Calculated properties

formula & symmetry & system & observed & theory & speed of sound (longitudinal, polycrystalline) [km s⁻¹] & shear sound speed (polycrystalline) [km s⁻¹] & Θ_D (elastic) [K] \\
\hline
SnGeSi₄ & C222₁, #20 & - & - & PET-MAD-S 1.6 (machine-learned potential) & 6.034 & 3.482 & 406.0 \\
fcc cobalt metal & - & - & Debye temperature 410 K (cubic); Co (P63/mmc): longitudinal speed of sound 5.73 km/s (298 K), transverse speed of sound 3.04 km/s (polycrystal) & CHGNet 0.3.0 (machine-learned potential) & 4.475 & 2.244 & 339.5 \\
La3InO & Pm-3m & on the lattice of Pr3InO & - & MACE-MPA-0 (machine-learned potential) & 4.236 & 2.342 & 264.3 \\
rocksalt baria & - & - & longitudinal speed of sound 4.523 km/s (rock salt, 298 K, adiabatic, Hill average of single-crystal constants, ultrasonic pulse), transverse speed of sound 2.43 km/s (rock salt, 298 K, adiabatic, Hill average of single-crystal constants, ultrasonic pulse), Debye temperature 297 K (rock salt, 296 K, from elastic constants, Hill average of single-crystal constants) & PET-OMat-S+D3(BJ) (machine-learned potential) & 4.713 & 2.562 & 305.6 \\
MnCo & Pm3̄m, #221 & - & - & PET-OMat-S (machine-learned potential) & 6.008 & 3.435 & 502.2 \\
B20 cobalt monogermanide & - & - & Debye temperature 403 K (calorimetric, T^3 term of the low-temperature heat capacity) & PET-OMAD-S (machine-learned potential) & 5.559 & 2.999 & 436.7 \\
HfCoSi & F-43m & - & - & PET-OMat-S (machine-learned potential) & 4.905 & 2.491 & 329.1 \\
Ta₃TiB₄ & Pm3̄m, #221 & - & - & PET-OMat-S (machine-learned potential) & 5.999 & 3.390 & 490.4 \\
SiGe & P63/mmc & - & - & DFT-r2SCAN & 5.173 & 2.663 & 339.6 \\
TiNbCu₄ & F4̄3m, #216 & - & - & MACE-MPA-0 (machine-learned potential) & 5.305 & 2.685 & 372.4 \\
2H-gallium monoarsenide & - & - & GaAs (F-43m): longitudinal speed of sound 5.12 km/s, transverse speed of sound 3.35 km/s (single crystal, 300 K, piezoelectrically active shear mode); GaAs (zincblende, F-43m): Debye temperature 344 K (300 K) & DFT (LDA) & 4.995 & 2.852 & 335.1 \\
open-framework elemental silicon (Si24) & - & - & Si (Fd-3m): longitudinal speed of sound 9 km/s (293 K), transverse speed of sound 5.4 km/s, Debye temperature 640 K & DFT-PBE & 8.157 & 4.742 & 559.2 \\
Ga₂BP₃ & Cc, #9 & - & - & DFT (LDA) & 7.202 & 4.319 & 560.2 \\
barium boride & Pm3̄m, #221 & - & Debye temperature 824 K & MACE-MPA-0 (machine-learned potential) & 8.693 & 5.287 & 782.6 \\
L12 TiRh₃ & - & - & Debye temperature 526 K (calorimetric) & MACE-MPA-0 (machine-learned potential) & 6.036 & 3.320 & 452.7 \\
scandium(III) nitride & Fm3̄m, #225 & at the lattice parameters of NbN & unstrained ScN (Fm-3m): Debye temperature 721 K & PET-MAD-S 1.6 (machine-learned potential) & 10.52 & 6.495 & 965.2 \\